{"compound": "LiTl2AlCl6", "space_group": "Fm-3m, #225", "method": "GGA-PBEsol", "V/N [A^3/atom]": 22.6}
{"compound": "Na2MgI4", "space_group": "I4/mmm", "method": "LAK", "CBM effective mass [m0]": 0.48}
{"compound": "GaAs", "method": "r2SCANh", "calculated energy band gap [eV]": 1.49, "measured": "band gap = 1.4 eV (cubic, 298 K)"}
{"compound": "LiBa2AgAs2", "space_group": "P-6m2", "system": "on the lattice of LiBa2AgP2", "method": "r²SCAN", "average nearest-neighbor distance ⟨d_NN⟩ [Å]": 2.866, "mean distance between the arsenic site and the 3 closest atoms [Å]": 2.598}
{"compound": "ZnAsSe", "space_group": "P-3m1", "method": "LDA", "calculated energy band gap [eV]": 0.00}
{"compound": "RhPt2Ge2", "space_group": "P-3m1", "method": "AM05", "enthalpy of formation [eV atom⁻¹]": -0.30}
{"compound": "wolframite-type ScTaO4", "system": "uniaxial strain ∥ [100]: -2%", "method": "r2SCAN+D3(BJ)", "V/N [A^3/atom]": 11.5}
{"compound": "ordered In0.375Ga0.625P0.25As0.75", "space_group": "R3m, #160", "method": "MACE-MPA-0 (machine-learned potential)", "remark": "without LO-TO splitting", "highest Γ-point phonon frequency [1/cm]": 342}
{"compound": "chalcopyrite MgGeAs2", "system": "1.5 GPa", "method": "r²SCAN", "remark": "without LO-TO splitting", "highest Γ-point phonon frequency [1/cm]": 304}
{"compound": "Sc6NiRu2Ir3", "space_group": "C2/m, #12", "system": "uniaxial strain ∥ [010]: +3%", "method": "r2SCAN+SOC", "near-Fermi-level density of states (DOS, window half-width ≈ 0.4 eV) [states/eV per atom]": 0.345, "total energy per atom referenced to zero strain [meV/atom]": 9.447, "σ_uniaxial (tensile > 0) [GPa]": 6.076}
{"compound": "Sr4Au2N", "space_group": "I4/mmm, #139", "method": "PET-OMat-S (machine-learned potential)", "lowest zone-centre optic mode frequency (negative when imaginary) [1/cm]": 40.34}
{"compound": "Mg2Sc2Ni", "space_group": "I4/mmm", "method": "HSE", "lowest zone-centre optic mode frequency (negative when imaginary) [1/cm]": 111.3}
{"compound": "Hf2TaWC4", "space_group": "Cmmm", "method": "GGA-PBEsol", "Debye temperature derived from elastic moduli [K]": 574.8}
{"compound": "bcc Cr", "method": "GGA-PBEsol", "calculated energy band gap [eV]": 0.00, "measured": "band gap = 0 eV (bcc, a metal, no gap)"}
{"compound": "Ti3TaSi2", "space_group": "Cmmm, #65", "method": "r²SCAN", "near-Fermi-level density of states (DOS, window half-width ≈ 0.2 eV) [states/eV per atom]": 0.739, "orientationally averaged unscreened plasma frequency [eV]": 3.447, "directionally averaged resistivity–mean free path product [10⁻¹⁶ Ω m²]": 13.44}
{"compound": "Ga2TeS", "space_group": "R3m", "system": "at 2 GPa", "method": "rev-vdW-DF2", "V/N [A^3/atom]": 24.8}
{"compound": "BiBr3", "space_group": "C2/m, #12", "method": "r2SCAN+rVV10", "V/N [A^3/atom]": 35.3, "measured": "volume = 36.37 Å³/atom (diffraction)"}
{"compound": "HgHfCl6", "space_group": "R-3, #148", "system": "uniaxial strain ∥ [0001]: +1.5%", "method": "HISS", "calculated energy band gap [eV]": 3.96}
{"compound": "Ag3Sb11", "space_group": "Cm", "method": "HSE", "CBM effective mass [m0]": 0.25}
{"compound": "ZrCo3Al2", "space_group": "P4/mmm, #123", "method": "GGA-PBEsol", "elastic modulus C33 [GPa]": 281.2, "elastic modulus C44 [GPa]": 79.31, "polycrystalline Poisson's ratio ν (Hill average)": 0.300, "polycrystalline longitudinal sound velocity [km/s]": 6.416, "shear sound speed (polycrystalline) [km/s]": 3.432, "Debye temperature derived from elastic moduli [K]": 490.0}
{"compound": "LiYS2", "space_group": "I4_1/amd, #141", "method": "r²SCAN", "lowest zone-centre optic mode frequency (negative when imaginary) [1/cm]": 108.3}
{"compound": "ordered In0.5Al0.25Ga0.25S0.25Se0.75", "space_group": "Cm, #8", "method": "HSE06+D3", "V/N [A^3/atom]": 26.6}
{"compound": "LuWN3", "space_group": "Ama2, #40", "method": "r2SCAN+rVV10", "remark": "doubtful: it includes the strain energy of another functional's geometry", "enthalpy of formation [eV atom⁻¹]": -1.20}
{"compound": "BaNi", "space_group": "P6_3/mmc, #194", "method": "r2SCAN+rVV10", "enthalpy of formation [eV atom⁻¹]": 0.07}
{"compound": "2H-WS2", "space_group": "P6_3/mmc, #194", "system": "ε_biax = -2% in the (0001) plane", "method": "vdW-DF3-opt1", "V/N [A^3/atom]": 17.3, "measured": "unstrained WS2 (P63/mmc): volume = 17.68 Å³/atom (diffraction)"}
{"compound": "LaCuO3", "space_group": "R-3c", "system": "+2.4% uniaxial strain along [11-20]", "method": "GGA-PBEsol", "near-Fermi-level density of states (DOS, window half-width ≈ 0.2 eV) [states/eV per atom]": 0.269, "total energy per atom referenced to zero strain [meV/atom]": 2.309, "σ_uniaxial (tensile > 0) [GPa]": 3.457}
{"compound": "ZrIr2Zn", "space_group": "P4/mmm, #123", "method": "BEEF-vdW", "lowest zone-centre optic mode frequency (negative when imaginary) [1/cm]": 115.8}
{"compound": "BiInO3", "space_group": "Pna21", "system": "+0.5% biaxial strain in the (010) plane", "method": "GGA-PBEsol", "calculated direct band gap [eV]": 2.967}
{"compound": "NbSn3S8", "space_group": "P-3m1, #164", "system": "2 GPa", "method": "rVV10", "remark": "without LO-TO splitting", "highest Γ-point phonon frequency [1/cm]": 330}
{"compound": "Pd2CuAl3", "space_group": "P-3m1", "method": "MACE-MPA-0 (machine-learned potential)", "remark": "without LO-TO splitting", "highest Γ-point phonon frequency [1/cm]": 278}
{"compound": "CdBe3S3Se", "space_group": "Pmm2, #25", "method": "PBEsol+D3(BJ)-ATM", "static dielectric constant ε_0": 8.4}
{"compound": "BeCd2ZnTe4", "space_group": "R3m, #160", "method": "GGA-PBEsol", "remark": "doubtful", "direction-averaged optical dielectric constant": 8.652, "zero-frequency electronic refractive index (directional average)": 2.941}